Simulation summary

According to DFT (r2SCAN), PdSn4 in No. 68 has a cell length a of 6.483 Å, a unit-cell parameter b of 11.67 Å, a cell parameter along the c axis of 6.398 Å, a density of 7.978 g/cc, a mean NN distance of 2.800 Å and a shortest Pd–neighbor distance in the first coordination shell of 2.800 Å. As measured, it has a = 6.442, b = 11.445, c = 6.389 Å (on the paper's own axes).

At the DFT (r2SCAN) level, LuNi3Si2 in P6/mmm (+1.5% biaxial strain in the (0001) plane) shows a cell length a of 5.155 Å, a cell parameter along the c axis of 3.552 Å, a density of 8.273 g/cc, a mean NN distance of 2.427 Å, a shortest Lu–neighbor distance in the first coordination shell of 2.976 Å and a longest Lu–neighbour distance in the first coordination sphere of 3.130 Å.

At the r²SCAN+D3(BJ) level, CBr4N2S3 in No. 33 (at 3 GPa) shows a cell length a of 7.245 Å, a unit-cell parameter b of 12.10 Å, a cell parameter along the c axis of 9.347 Å, a density of 3.694 g/cc, a mean NN distance of 1.883 Å and a shortest Br–neighbor distance in the first coordination shell of 2.215 Å.

According to DFT (r2SCAN), Sc3RuIr2Al3 in No. 189 (-3.6% uniaxial strain along [0001]) has a cell length a of 7.410 Å, a cell parameter along the c axis of 3.116 Å, a density of 7.859 g/cc, a mean NN distance of 2.665 Å, a shortest Sc–neighbor distance in the first coordination shell of 2.772 Å and a longest Sc–neighbour distance in the first coordination sphere of 3.116 Å.

According to r²SCAN+D3(BJ), In7GaSe4S4 in No. 156 (-3% biaxial strain in the (0001) plane) has a cell length a of 3.790 Å, a cell parameter along the c axis of 33.74 Å, a density of 5.213 g/cc, a mean NN distance of 2.535 Å, a shortest Ga–neighbor distance in the first coordination shell of 2.397 Å and a longest Ga–neighbour distance in the first coordination sphere of 2.613 Å.

At the hybrid DFT (HSE06) level, K2CdGe in No. 63 (at 1 GPa) shows a cell length a of 10.40 Å, a unit-cell parameter b of 8.074 Å, a cell parameter along the c axis of 6.233 Å, a density of 3.340 g/cc, a mean NN distance of 3.074 Å and a shortest K–neighbor distance in the first coordination shell of 3.542 Å.

At the DFT (r2SCAN) level, Cu2GaAlO4 in No. 164 (-0.8% biaxial strain in the (0001) plane) shows a cell length a of 2.884 Å, a cell parameter along the c axis of 11.44 Å, a density of 5.800 g/cc, a mean NN distance of 1.881 Å, a shortest Ga–neighbor distance in the first coordination shell of 1.965 Å and a longest Ga–neighbour distance in the first coordination sphere of 1.965 Å.

At the DFT (r2SCAN) level, orthorhombic Cu3Ge (+1% uniaxial strain along [100]) shows a cell length a of 4.221 Å, a unit-cell parameter b of 5.217 Å, a cell parameter along the c axis of 4.516 Å, a density of 8.793 g/cc, a mean NN distance of 2.573 Å and a shortest Cu–neighbor distance in the first coordination shell of 2.563 Å. Experimentally, Cu3Ge (Pmmn) has a = 4.2 Å (on the paper's own axes).

According to DFT (r2SCAN), 15R-ZnS in No. 160 has a cell length a of 3.808 Å, a cell parameter along the c axis of 46.72 Å, a density of 4.138 g/cc, a mean NN distance of 2.332 Å, a shortest S–neighbor distance in the first coordination shell of 2.332 Å and a longest S–neighbour distance in the first coordination sphere of 2.338 Å. When it is measured, a = 3.82, c = 46.8 Å (15R, hexagonal axes). When ZnS (hexagonal, P63mc) is measured, the density is 4.09 g/cm³.

According to DFT (r2SCAN), BaLaN in P4/nmm has a cell length a of 4.622 Å, a cell parameter along the c axis of 9.052 Å, a density of 4.985 g/cc and a mean NN distance of 2.903 Å.

At the DFT (PBEsol) level, PtNi7 in No. 187 shows a cell length a of 5.003 Å, a cell parameter along the c axis of 4.095 Å, a density of 11.33 g/cc, a mean NN distance of 2.475 Å, a shortest Pt–neighbor distance in the first coordination shell of 2.502 Å and a longest Pt–neighbour distance in the first coordination sphere of 2.527 Å.

According to r²SCAN+D3(BJ), C10H6Br2AgI4N2 in No. 2 has a cell length a of 6.704 Å, a unit-cell parameter b of 8.747 Å, a cell parameter along the c axis of 8.797 Å, a density of 3.377 g/cc, a mean NN distance of 1.475 Å and a shortest N–neighbor distance in the first coordination shell of 1.331 Å.

At the DFT (PBEsol) level, YNiMn in No. 51 shows a cell length a of 3.699 Å, a unit-cell parameter b of 4.006 Å, a cell parameter along the c axis of 6.824 Å, a density of 6.652 g/cc and a mean NN distance of 2.423 Å.

At the DFT (PBEsol) level, Ti3CrC4 in No. 166 shows a cell length a of 2.986 Å, a cell parameter along the c axis of 29.23 Å, a density of 5.376 g/cc and a mean NN distance of 2.101 Å.

At the DFT (PBEsol) level, SmTi2FeN in P4/mmm (at 3 GPa) shows a cell length a of 3.989 Å, a cell parameter along the c axis of 4.736 Å, a density of 6.962 g/cc, a mean NN distance of 2.234 Å and an average nearest-neighbor distance at the 12-coordinate Fe site of 3.004 Å.

At the DFT (r2SCAN) level, Sr3N2 in No. 12 (-1.5% uniaxial strain along [100]) shows a cell length a of 15.70 Å, a unit-cell parameter b of 4.091 Å, a cell parameter along the c axis of 10.12 Å, a density of 4.530 g/cc, a mean NN distance of 2.551 Å and a shortest N–neighbor distance in the first coordination shell of 2.474 Å.